Task: estimate the LDA result for Sn8SSe5Te2 (#6).
Answer: theoretical smallest direct gap 0.739 eV

Task: estimate the PBE result for HfNbSiGe (#47).
Answer: density of states within about 0.2 eV of the Fermi level 0.531 states/eV per atom

Task: estimate the SevenNet-0 (machine-learned potential) result for TaWMoSi6 (Cm).
Answer: volume 14.0 Å³ per atom

Q: What does vdW-DF-cx give for La2TaSbO8 (#8) ((010) in-plane biaxial strain of +2%)?
A: The theoretical smallest direct gap is 3.415 eV.

Q: What does r2SCAN give for In3PAs2 (#119)?
A: The lowest optical phonon at the zone centre (negative if imaginary) is 52.56 cm⁻¹.

Q: What does r2SCAN give for Ti2TaVO8 (#35) (remark: doubtful: it includes the strain energy of another functional's geometry)?
A: The formation energy is -3.14 eV per atom.

Q: What does rev-vdW-DF2 give for TiPt2Se6 (#164)?
A: The volume is 22.0 Å³ per atom.

Task: estimate the PBE result for LaRu3Si2 (P6/mmm) (started as P63/m) (remark: doubtful: it includes the strain energy of another functional's geometry).
Answer: energy relative to the P6/mmm structure 0.32 meV/atom

Q: What does rev-vdW-DF2 give for Ge2SiC3 (#156)?
A: The lattice constant a is 2.868 Å, the lattice constant c is 10.37 Å, the density is 4.707 g/cm³ and the mean distance to the nearest neighbour is 1.857 Å.

Q: What does HSE06@PBE give for Cs4KF5 (#12)?
A: The theoretical smallest direct gap is 7.537 eV.

Q: What does PBE give for K4PbO4 (#2) (1 GPa)?
A: The volume is 21.6 Å³ per atom.
In experiments on K4PbO4 (P-1) at ambient pressure, the volume is 20.79 Å³/atom (diffraction).

Task: estimate the WC result for CaAl2ZrO6 (#155) (1.5 GPa).
Answer: theoretical smallest direct gap 3.727 eV

Task: estimate the PBE result for CrMoN2 (#25) ((001) in-plane biaxial strain of -0.5%).
Answer: volume 9.1 Å³ per atom

Task: estimate the HSE06@PBE result for GeBi3SbS7 (P3m1) (-2% biaxial strain in the (0001) plane).
Answer: theoretical band gap 1.01 eV

Q: What does PBEsol+SOC give for Cd3ZnS4 (P-43m) (+3% shear strain between [001] and [110])?
A: The theoretical smallest direct gap is 1.119 eV.

Q: What does PBEsol give for W2Ta3 (#69) (uniaxial strain ε = -3% along [100])?
A: The density of states within about 0.2 eV of the Fermi level is 0.811 states/eV per atom, the energy relative to the unstrained cell is 12.69 meV/atom and the uniaxial stress, positive in tension is -7.821 GPa.

Q: What does r2SCAN give for hexagonal-diamond germanium (shear strain of +2.4% between the [11-20] and [0001] directions) (remark: without LO-TO splitting)?
A: The highest zone-center phonon frequency is 300 cm⁻¹.
When unstrained Ge (4-layer polytype, P63/mmc) is measured, the highest zone-centre phonon is 299 cm⁻¹ (powder, Raman).

Q: What does WC give for half-Heusler TaFeSb (F-43m)?
A: The elastic constant C44 is 80.35 GPa, the Poisson's ratio (Hill average) is 0.288, the longitudinal speed of sound in a polycrystal is 5.234 km/s, the transverse speed of sound in a polycrystal is 2.857 km/s and the elastic Debye temperature is 368.4 K.

Q: What does r2SCAN give for Cr4MnFeB4 (#83) (lattice parameters set to Mo4MnFeB4 values)?
A: The density of states within about 0.2 eV of the Fermi level is 0.620 states/eV per atom, the spin polarisation near the Fermi level is 39.81 % and the largest spin moment on one atom is 2.868 μB.

Q: What does HSE06 give for rock salt lanthanum phosphide (#225)?
A: The theoretical band gap is 0.00 eV.

Task: estimate the PBEsol result for YZnNi4 (Cmmm).
Answer: volume 13.5 Å³ per atom

Task: estimate the MACE-MPA-0 (machine-learned potential) result for SnGePb4 (#156).
Answer: volume 37.8 Å³ per atom

Task: estimate the vdW-DF2 result for SnGeTe2 (P4/mmm).
Answer: formation energy -0.22 eV per atom

Task: estimate the LDA result for GeSi7 (#146) (shear strain of +2.25% between the [1-100] and [0001] directions).
Answer: theoretical band gap 0.00 eV

Q: What does PBEsol give for Sr2RuBiO6 (#123)?
A: The net magnetic moment is 0.20 μB per atom.

Task: estimate the PBEsol result for SnZrSi2O8 (#156).
Answer: theoretical smallest direct gap 3.215 eV

Task: estimate the PBEsol result for Ruddlesden-Popper strontium orthostannate (#139) ((001) in-plane biaxial strain of +1%).
Answer: lattice constant a 4.104 Å, lattice constant c 12.48 Å, density 5.657 g/cm³, mean distance to the nearest neighbour 2.144 Å, shortest distance from Sr to its first shell of neighbours 2.373 Å and longest distance from Sr to its first shell of neighbours 2.373 Å
In the lab, unstrained Sr2SnO4 (K2MgF4 type, I4/mmm) shows a = 4.037, c = 12.53 Å.

Q: What does PET-OMat-S (machine-learned potential) give for CoCuAl2 (#123)?
A: The formation energy is -0.41 eV per atom.

Q: What does PET-MAD-S 1.6 (machine-learned potential) give for Nb3WNi4Si4 (#6)?
A: The volume is 13.1 Å³ per atom.

Q: What does MACE-MPA-0+D3(BJ) (machine-learned potential) give for Cd2AsBr (P3m1) (+0.5% biaxial strain in the (0001) plane)?
A: The lowest optical phonon at the zone centre (negative if imaginary) is 26.21 cm⁻¹.

Task: estimate the PBEsol result for marcasite iron ditelluride (#58).
Answer: density 8.451 g/cm³, mean distance to the nearest neighbour 2.515 Å, lattice constant a 5.174 Å, lattice constant b 6.162 Å, lattice constant c 3.834 Å and mean distance from the Te site to its 4 nearest neighbours 2.623 Å
In experiments on it, the density is 8.067 g/cm³ (frohbergite, calculated from X-ray cell) and a = 5.29, b = 6.27, c = 3.86 Å (on the paper's own axes).

Task: estimate the PBE+D2 result for MnNi2Sb (#131) (remark: not the ground state).
Answer: density of states within about 0.4 eV of the Fermi level 0.598 states/eV per atom, spin polarisation near the Fermi level -10.97 % and largest spin moment on one atom 3.463 μB